Simulation summary

Compound  Space group  Case  Functional  Remark  Result  experiment
C₇H₈Se  P2₁  at 0.5 GPa  r2SCAN+D3(BJ)  -  a-axis lattice constant 5.461 Å; b-axis lattice constant 4.764 Å; length of lattice vector c 12.54 Å; ρ 1.759 g cm⁻³; average distance from each atom to its closest neighbor 1.152 Å; shortest H nearest-neighbour distance 1.081 Å  -
Li₁₄P₂N₆O₃  P-3  -  DFT-r2SCAN  -  a-axis lattice constant 5.622 Å; length of lattice vector c 7.951 Å; ρ 2.221 g cm⁻³; average distance from each atom to its closest neighbor 1.851 Å; shortest O nearest-neighbour distance 1.751 Å; longest center-to-vertex distance in the O coordination polyhedron 1.998 Å  a = 5.688, c = 8.085 Å (powder X-ray diffraction)
SnGe3Se3Te  Pm  +2.4% biaxial strain in the (001) plane  r2SCAN+rVV10  -  a-axis lattice constant 4.839 Å; b-axis lattice constant 4.044 Å; length of lattice vector c 10.96 Å; ρ 5.431 g cm⁻³; average distance from each atom to its closest neighbor 2.620 Å; shortest Sn nearest-neighbour distance 2.761 Å  -
Ni₄Co₄N  I4/mmm  -  DFT-PBEsol  -  a-axis lattice constant 4.987 Å; length of lattice vector c 7.196 Å; ρ 8.991 g cm⁻³; average distance from each atom to its closest neighbor 1.988 Å; shortest Ni nearest-neighbour distance 1.865 Å; longest center-to-vertex distance in the Ni coordination polyhedron 2.520 Å  -
Hg₂PbTe₃  P-3m1  at 2 GPa  DFT-r2SCAN  -  a-axis lattice constant 4.360 Å; length of lattice vector c 10.61 Å; ρ 9.419 g cm⁻³; average distance from each atom to its closest neighbor 3.054 Å; shortest Te nearest-neighbour distance 3.019 Å; longest center-to-vertex distance in the Te coordination polyhedron 3.162 Å  -
Sc2MnCuSi4  Amm2  -1.2% biaxial strain in the (001) plane  DFT-r2SCAN  -  a-axis lattice constant 6.102 Å; b-axis lattice constant 3.877 Å; length of lattice vector c 9.581 Å; ρ 4.700 g cm⁻³; average distance from each atom to its closest neighbor 2.456 Å; shortest Si nearest-neighbour distance 2.336 Å  -
SmCoSi  P4/nmm  -  DFT-PBEsol  -  a-axis lattice constant 3.875 Å; length of lattice vector c 7.071 Å; ρ 7.425 g cm⁻³; average distance from each atom to its closest neighbor 2.510 Å  a = 4.01, c = 6.776 Å
CdHgSSe  P3m1  -  DFT-r2SCAN  -  a-axis lattice constant 4.269 Å; length of lattice vector c 6.976 Å; ρ 6.396 g cm⁻³; average distance from each atom to its closest neighbor 2.593 Å; shortest S nearest-neighbour distance 2.571 Å; longest center-to-vertex distance in the S coordination polyhedron 2.575 Å  -
LaSc3O6  Imm2  +1% biaxial strain in the (010) plane  DFT-r2SCAN  -  a-axis lattice constant 5.770 Å; b-axis lattice constant 7.945 Å; length of lattice vector c 5.554 Å; ρ 4.823 g cm⁻³; average distance from each atom to its closest neighbor 2.105 Å; shortest O nearest-neighbour distance 2.082 Å  -
Cu₄AgIr₃  Cm  +0.5% biaxial strain in the (001) plane  DFT-r2SCAN  -  a-axis lattice constant 18.34 Å; b-axis lattice constant 2.701 Å; length of lattice vector c 4.504 Å; ρ 14.42 g cm⁻³; average distance from each atom to its closest neighbor 2.603 Å; shortest Cu nearest-neighbour distance 2.596 Å  -
Al₂InP₃  C2/m  at 0.5 GPa  DFT-r2SCAN  -  a-axis lattice constant 13.51 Å; b-axis lattice constant 3.932 Å; length of lattice vector c 11.30 Å; ρ 3.238 g cm⁻³; average distance from each atom to its closest neighbor 2.320 Å; shortest In nearest-neighbour distance 2.553 Å  -
SnGaTi₄  P-6m2  -  DFT-r2SCAN  -  a-axis lattice constant 4.625 Å; length of lattice vector c 5.554 Å; ρ 6.130 g cm⁻³; average distance from each atom to its closest neighbor 2.692 Å; shortest Sn nearest-neighbour distance 2.670 Å; longest center-to-vertex distance in the Sn coordination polyhedron 3.020 Å  -
GaZn₃Y₄  R-3m  +2.4% uniaxial strain along [1-100]  DFT-r2SCAN  -  a-axis lattice constant 5.121 Å; length of lattice vector c 24.66 Å; ρ 5.618 g cm⁻³; average distance from each atom to its closest neighbor 3.053 Å; shortest Ga nearest-neighbour distance 3.080 Å; longest center-to-vertex distance in the Ga coordination polyhedron 3.143 Å  -
VWNb₂O₈  Cmmm  -  DFT-r2SCAN  not the ground state  a-axis lattice constant 6.741 Å; b-axis lattice constant 6.817 Å; length of lattice vector c 5.897 Å; ρ 6.723 g cm⁻³; average distance from each atom to its closest neighbor 1.960 Å  -
ordered PtCoSi₀.₇₅Ge₀.₂₅  Pm  -  DFT-r2SCAN  -  a-axis lattice constant 5.294 Å; b-axis lattice constant 3.848 Å; length of lattice vector c 7.598 Å; ρ 12.58 g cm⁻³; average distance from each atom to its closest neighbor 2.383 Å; β angle of the conventional unit cell 90.58 degrees  -
HgZnCuBSe₄  I-4  -  DFT-HSE06  -  a-axis lattice constant 5.654 Å; length of lattice vector c 10.55 Å; ρ 6.458 g cm⁻³; average distance from each atom to its closest neighbor 2.243 Å; shortest Se nearest-neighbour distance 2.073 Å; longest center-to-vertex distance in the Se coordination polyhedron 2.073 Å  -
PbPdCl₆  R-3m  -  r2SCAN+rVV10  -  a-axis lattice constant 9.773 Å; length of lattice vector c 7.391 Å; ρ 4.288 g cm⁻³; average distance from each atom to its closest neighbor 2.404 Å  -
Pd3InSn2  P-6m2  at 4 GPa  DFT-r2SCAN  -  a-axis lattice constant 5.561 Å; length of lattice vector c 4.447 Å; ρ 9.364 g cm⁻³; average distance from each atom to its closest neighbor 2.748 Å; shortest Sn nearest-neighbour distance 2.740 Å; longest center-to-vertex distance in the Sn coordination polyhedron 2.780 Å  -
Ta₆S  P-1  -  DFT-r2SCAN  -  a-axis lattice constant 5.246 Å; b-axis lattice constant 7.548 Å; length of lattice vector c 7.548 Å; ρ 15.17 g cm⁻³; average distance from each atom to its closest neighbor 2.504 Å  a = 5.243 Å (diffraction, on the paper's own axes); Ta6S (C2/c): density = 15.18 g/cm³ (X-ray density)
ordered YAgSe₀.₇₅S₀.₂₅Te  Pm  -  DFT-HSE06  -  a-axis lattice constant 7.973 Å; b-axis lattice constant 4.591 Å; length of lattice vector c 12.06 Å; ρ 6.044 g cm⁻³; average distance from each atom to its closest neighbor 2.807 Å; β angle of the conventional unit cell 102.8 degrees  -
Ag2MoBr6  R-3  -0.5% uniaxial strain along [11-20]  r2SCAN+rVV10  -  a-axis lattice constant 6.873 Å; length of lattice vector c 17.84 Å; ρ 5.421 g cm⁻³; average distance from each atom to its closest neighbor 2.621 Å; shortest Ag nearest-neighbour distance 2.803 Å; longest center-to-vertex distance in the Ag coordination polyhedron 2.857 Å  -
ordered TaW₀.₈Mo₀.₂  P4/mmm  -  DFT-r2SCAN  -  a-axis lattice constant 3.223 Å; length of lattice vector c 16.12 Å; ρ 17.21 g cm⁻³; average distance from each atom to its closest neighbor 2.789 Å; shortest W nearest-neighbour distance 2.791 Å; longest center-to-vertex distance in the W coordination polyhedron 2.796 Å  -
Al₄Ga₈AsPSb₁₀  Cm  -  DFT-r2SCAN  -  a-axis lattice constant 42.62 Å; b-axis lattice constant 4.288 Å; length of lattice vector c 7.421 Å; ρ 4.946 g cm⁻³; average distance from each atom to its closest neighbor 2.591 Å; β angle of the conventional unit cell 100.0 degrees  -
C₁₃H₁₆Ru  P-1  at 2 GPa  r2SCAN+D3(BJ)  -  a-axis lattice constant 7.340 Å; b-axis lattice constant 7.935 Å; length of lattice vector c 8.178 Å; ρ 2.029 g cm⁻³; average distance from each atom to its closest neighbor 1.130 Å; shortest Ru nearest-neighbour distance 2.110 Å  C13H16Ru (P-1): a = 7.669, b = 8.274, c = 8.549 Å (single crystal, 100 K, single-crystal X-ray diffraction, on the paper's own axes)